First-principles data

Crystal & Space group & System & Functional & Remark & Average volume per atom [Å³/atom] & observed \\
\hline
L11 PtCo & R-3m & - & EAM (force field) & not the ground state & 12.9 & PtCo (P4/mmm): volume = 13.34 Å³/atom (diffraction) \\
orthorhombic HfZrV$_{2}$Si$_{4}$ & No. 25 & external pressure of 10 GPa & r²SCAN & - & 14.7 & - \\
monoclinic MnNbO$_{4}$ & No. 13 & - & GGA-PBEsol & not the ground state & 10.6 & - \\
B1 InN & - & external pressure of 6 GPa & GGA-PBE & - & 12.8 & InN (P63mc) at ambient pressure: volume = 15.39 Å³/atom (diffraction) \\
orthorhombic In$_{7}$NP$_{3}$As$_{3}$ & No. 44 & under biaxial strain of +0.75% in the (001) plane & SevenNet-l3i5+D3(BJ) (machine-learned potential) & - & 25.1 & - \\
orthorhombic Zr$_{2}$SnSiO$_{8}$ & No. 47 & - & r²SCAN & - & 11.5 & - \\
tetragonal PtNiSi$_{2}$ & No. 99 & +3% [100] uniaxial strain & r²SCAN & - & 13.1 & - \\
CuAu-ordered Ga$_{2}$PAs & - & - & GGA-PBEsol & - & 21.3 & - \\
MgCdGe2O4 & P4mm & - & GGA-PBEsol & - & 15.1 & - \\
trigonal MgZn$_{3}$S$_{2}$Se$_{2}$ & No. 156 & -2.25% [0001] uniaxial strain & MACE-MPA-0 (machine-learned potential) & - & 22.6 & - \\
ZrMoN2 & P-6m2 & - & GGA-PBE & - & 11.0 & - \\
tetragonal Pb$_{3}$HgSnS$_{5}$ & No. 107 & - & PET-OMAD-S (machine-learned potential) & - & 24.4 & - \\
8H-ZnS & P63mc & -0.5% biaxial strain in the (10-10) plane & PET-MAD-S 1.6 (machine-learned potential) & - & 19.5 & unstrained ZnS (8-layer polytype, P63mc): volume = 19.71 Å³/atom (diffraction) \\
PdAuAgBi & R-3m & - & MACE-MPA-0 (machine-learned potential) & - & 20.0 & - \\
tetragonal Sr$_{2}$PtO$_{2}$S$_{2}$ & No. 139 & - & GGA-PBE & - & 18.6 & - \\
rhombohedral Ge$_{2}$SSe & No. 166 & external pressure of 2 GPa & r²SCAN & - & 20.1 & - \\